## Cd2 Ge1 Li1 (space group F4̄3m, No. 216), pressure: 1.5 GPa
r²SCAN results
lattice constant a: 6.721 Å
density: 6.659 g/cm³
mean distance to the nearest neighbour: 2.910 Å
shortest distance from Li to its first shell of neighbours: 2.910 Å
longest distance from Li to its first shell of neighbours: 2.910 Å
change in volume: -2.669 %

## Al1 As2 Ga3 N2 (space group Cmm2, No. 35), +0.5% equibiaxial strain in (001)
GGA-PBEsol results
lattice constant a: 7.149 Å
lattice constant b: 7.225 Å
lattice constant c: 5.043 Å
density: 5.279 g/cm³
mean distance to the nearest neighbour: 2.104 Å
shortest distance from Ga to its first shell of neighbours: 2.071 Å

## Al2 Ga3 N1 P4 (space group R3m, No. 160)
GGA-PBEsol results
lattice constant a: 3.737 Å
lattice constant c: 45.59 Å
density: 3.624 g/cm³
mean distance to the nearest neighbour: 2.222 Å

## h-BN (space group P63/mmc), -0.8% uniaxial strain along [1-100]
rev-vdW-DF2 results
lattice constant a: 2.496 Å
lattice constant c: 6.545 Å
density: 2.323 g/cm³
mean distance to the nearest neighbour: 1.441 Å
shortest distance from N to its first shell of neighbours: 1.441 Å
longest distance from N to its first shell of neighbours: 1.447 Å
measured: unstrained BN (graphite-like, P63/mmc): density = 2.25 g/cm³ (crystal specific gravity); unstrained BN (hexagonal, P63/mmc): a = 2.5, c = 6.66 Å (298 K)

## Cd1 P2 V2 (space group P4mm, No. 99), pressure: 10 GPa
GGA-PBEsol results
lattice constant a: 3.583 Å
lattice constant c: 6.269 Å
density: 5.700 g/cm³
mean distance to the nearest neighbour: 2.361 Å
mean distance from the V site to its 4 nearest neighbours: 2.365 Å

## O9 Pb3 Sn2 Ti1 (space group Pm, No. 6), +1.6% equibiaxial strain in (001)
GGA-PBEsol results
lattice constant a: 4.184 Å
lattice constant b: 4.093 Å
lattice constant c: 11.93 Å
density: 8.540 g/cm³
mean distance to the nearest neighbour: 2.066 Å
shortest distance from Pb to its first shell of neighbours: 2.376 Å

## Bi1 Ru1 Zr1 (space group P6̄2m, No. 189), pressure: 2 GPa
GGA-PBEsol results
lattice constant a: 6.883 Å
lattice constant c: 4.263 Å
density: 11.43 g/cm³
mean distance to the nearest neighbour: 2.771 Å

## Pb4 Se5 Sn1 (space group I4/mmm, No. 139), +1.5% equibiaxial strain in (001)
GGA-PBEsol results
lattice constant a: 4.357 Å
lattice constant c: 30.29 Å
density: 7.752 g/cm³
mean distance to the nearest neighbour: 3.010 Å
shortest distance from Pb to its first shell of neighbours: 3.017 Å
longest distance from Pb to its first shell of neighbours: 3.081 Å

## Li2 O6 Sb1 Ta1 (space group R3, No. 146), pressure: 6 GPa
GGA-PBE results
lattice constant a: 5.108 Å
lattice constant c: 13.68 Å
density: 6.649 g/cm³
mean distance to the nearest neighbour: 1.956 Å
shortest distance from Sb to its first shell of neighbours: 1.966 Å
longest distance from Sb to its first shell of neighbours: 2.014 Å

## Mo1 S4 W1 (space group P6̄m2, No. 187), +1.5% equibiaxial strain in (0001)
PBE+D3(BJ) results
lattice constant a: 3.198 Å
lattice constant c: 12.04 Å
density: 6.352 g/cm³
mean distance to the nearest neighbour: 2.413 Å
shortest distance from Mo to its first shell of neighbours: 2.410 Å
longest distance from Mo to its first shell of neighbours: 2.410 Å

## Au1 Na1 O1 (space group Pnma, No. 62), pressure: 8 GPa
r²SCAN results
lattice constant a: 6.837 Å
lattice constant b: 2.925 Å
lattice constant c: 7.925 Å
density: 9.889 g/cm³
mean distance to the nearest neighbour: 2.164 Å
mean distance from the Au site to its 3 nearest neighbours: 2.303 Å

## Mo2 Te8 Ti1 V1 (space group Pm, No. 6), -2.4% equibiaxial strain in (001)
PBE+D3(BJ) results
lattice constant a: 6.279 Å
lattice constant b: 3.358 Å
lattice constant c: 13.29 Å
density: 7.789 g/cm³
mean distance to the nearest neighbour: 2.706 Å
shortest distance from Te to its first shell of neighbours: 2.652 Å

## WMo3S4Te4 (space group P3m1), -1.5% uniaxial strain along [11-20]
rev-vdW-DF2 results
lattice constant a: 3.346 Å
lattice constant c: 26.66 Å
density: 7.197 g/cm³
mean distance to the nearest neighbour: 2.551 Å
shortest distance from S to its first shell of neighbours: 2.425 Å
longest distance from S to its first shell of neighbours: 2.461 Å

## Hf1 N2 Ti1 (space group P4/nmm, No. 129)
GGA-PBE results
lattice constant a: 3.125 Å
lattice constant c: 8.832 Å
density: 9.796 g/cm³
mean distance to the nearest neighbour: 2.122 Å

## Ag3AsSe3 (space group R3c), -1% biaxial strain in the (0001) plane
GGA-PBE results
lattice constant a: 11.31 Å
lattice constant c: 9.503 Å
density: 6.018 g/cm³
mean distance to the nearest neighbour: 2.501 Å
shortest distance from Ag to its first shell of neighbours: 2.559 Å
longest distance from Ag to its first shell of neighbours: 2.864 Å
measured: unstrained Ag3AsSe3 (R3c): a = 11.299, c = 8.759 Å (diffraction)

## wurtzite ZnS (space group P63mc), -3% uniaxial strain along [11-20]
GGA-PBEsol results
lattice constant a: 3.790 Å
lattice constant c: 6.245 Å
density: 4.258 g/cm³
mean distance to the nearest neighbour: 2.307 Å
shortest distance from S to its first shell of neighbours: 2.307 Å
longest distance from S to its first shell of neighbours: 2.318 Å
measured: unstrained ZnS (wurtzite 2H, P63mc): density = 4.09 g/cm³ (X-ray density); unstrained ZnS (wurtzite, P63mc): a = 3.82, c = 6.25 Å

## Fe2 Mn2 Ni3 Pt1 (space group Amm2, No. 38), +0.5% strain applied along the [100] axis
GGA-PBEsol results
lattice constant a: 2.643 Å
lattice constant b: 13.92 Å
lattice constant c: 5.166 Å
density: 10.36 g/cm³
mean distance to the nearest neighbour: 2.496 Å
shortest distance from Mn to its first shell of neighbours: 2.487 Å

## BaSnF₄ (barium tetrafluorostannate) (space group P4/nmm, No. 129), +2% strain applied along the [110] axis
PBE+D3(BJ) results
lattice constant a: 4.428 Å
lattice constant c: 10.79 Å
density: 5.215 g/cm³
mean distance to the nearest neighbour: 2.345 Å
shortest distance from F to its first shell of neighbours: 2.090 Å
longest distance from F to its first shell of neighbours: 2.642 Å
measured: unstrained BaSnF4 (P4/nmm): a = 4.352 Å (298 K, neutron powder diffraction); unstrained BaSnF4 (tetragonal, P4/nmm): density = 5.15 g/cm³ (X-ray density)

## kesterite CNTSe
GGA-PBEsol results
lattice constant a: 5.540 Å
lattice constant c: 11.19 Å
density: 6.000 g/cm³
mean distance to the nearest neighbour: 2.353 Å
shortest distance from Sn to its first shell of neighbours: 2.615 Å
longest distance from Sn to its first shell of neighbours: 2.615 Å
measured: a = 5.665, c = 11.34 Å (powder X-ray diffraction)

## Al1 Ga2 N1 P2 (space group Imm2, No. 44)
GGA-PBE results
lattice constant a: 3.643 Å
lattice constant b: 3.706 Å
lattice constant c: 15.22 Å
density: 3.917 g/cm³
mean distance to the nearest neighbour: 2.183 Å
shortest distance from P to its first shell of neighbours: 2.316 Å

## Co1 Mo1 S2 Se2, freestanding sheet, +1.5% in-plane uniaxial strain perpendicular to the shortest lattice vector
GGA-PBE results
lattice constant a: 3.124 Å
lattice constant b: 5.919 Å
mean distance to the nearest neighbour: 2.352 Å
height between the outermost atoms: 3.179 Å
shortest distance from Co to its first shell of neighbours: 2.265 Å
longest distance from Co to its first shell of neighbours: 2.471 Å

## GaB4N3P2 (space group R3m), +1% biaxial strain in the (0001) plane
GGA-PBEsol results
lattice constant a: 2.990 Å
lattice constant c: 36.63 Å
density: 3.810 g/cm³
mean distance to the nearest neighbour: 1.674 Å
shortest distance from Ga to its first shell of neighbours: 1.889 Å
longest distance from Ga to its first shell of neighbours: 1.889 Å

## C1 Gd6 Li23 (space group Fm3̄m, No. 225)
PBE+U results
lattice constant a: 13.92 Å

## Hf3 Nb1 O8 (space group P4̄m2, No. 115), +1% equibiaxial strain in (001)
GGA-PBE results
lattice constant a: 3.632 Å
lattice constant c: 10.39 Å
density: 9.170 g/cm³
mean distance to the nearest neighbour: 2.072 Å
shortest distance from Hf to its first shell of neighbours: 2.078 Å
longest distance from Hf to its first shell of neighbours: 2.078 Å

## Ba2TiSnO6 (space group Pmm2), at 9 GPa
GGA-PBE results
lattice constant a: 4.041 Å
lattice constant b: 8.040 Å
lattice constant c: 4.075 Å
density: 6.739 g/cm³
mean distance to the nearest neighbour: 2.129 Å
shortest distance from Sn to its first shell of neighbours: 2.020 Å

## cubic strontium stannate, pressure: 7.5 GPa
GGA-PBE results
lattice constant a: 4.048 Å
density: 6.368 g/cm³
mean distance to the nearest neighbour: 2.192 Å
shortest distance from Sn to another atom: 2.024 Å
measured: SrSnO3 (perovskite, Pnma) at ambient pressure: density = 6.434 g/cm³ (from unit-cell volume)

## Mg2Cd2Zn3O7 (space group R3m)
GGA-PBE results
lattice constant a: 3.348 Å
lattice constant c: 58.68 Å
density: 5.085 g/cm³
mean distance to the nearest neighbour: 2.017 Å

## Ga2 In6 S1 Te7 (space group Amm2, No. 38), +2% strain applied along the [100] axis
r²SCAN results
lattice constant a: 7.059 Å
lattice constant b: 11.96 Å
lattice constant c: 11.98 Å
density: 5.760 g/cm³
mean distance to the nearest neighbour: 2.857 Å
shortest distance from S to its first shell of neighbours: 2.503 Å

## C2 Fe1 K2 O6 (space group Fdd2, No. 43)
PBE+U results
lattice constant a: 11.88 Å
lattice constant b: 17.53 Å
lattice constant c: 6.770 Å

## Hf4 S5 Te3 (space group Pm, No. 6), +1.5% strain applied along the [010] axis
PBE+D3(BJ) results
lattice constant a: 6.376 Å
lattice constant b: 3.758 Å
lattice constant c: 12.47 Å
density: 6.995 g/cm³
mean distance to the nearest neighbour: 2.613 Å
shortest distance from Hf to its first shell of neighbours: 2.514 Å

## Al1 In1 N5 Sc3 (space group R3m, No. 160), +1% strain applied along the [11̄00] axis
GGA-PBE results
lattice constant a: 3.200 Å
lattice constant c: 38.45 Å
density: 5.100 g/cm³
mean distance to the nearest neighbour: 2.216 Å
shortest distance from Sc to its first shell of neighbours: 2.228 Å
longest distance from Sc to its first shell of neighbours: 2.274 Å

## Au1 Cu5 Sn6 (space group P3̄m1, No. 164), pressure: 2 GPa
r²SCAN results
lattice constant a: 4.149 Å
lattice constant c: 15.23 Å
density: 8.973 g/cm³
mean distance to the nearest neighbour: 2.598 Å
shortest distance from Sn to its first shell of neighbours: 2.681 Å
longest distance from Sn to its first shell of neighbours: 2.808 Å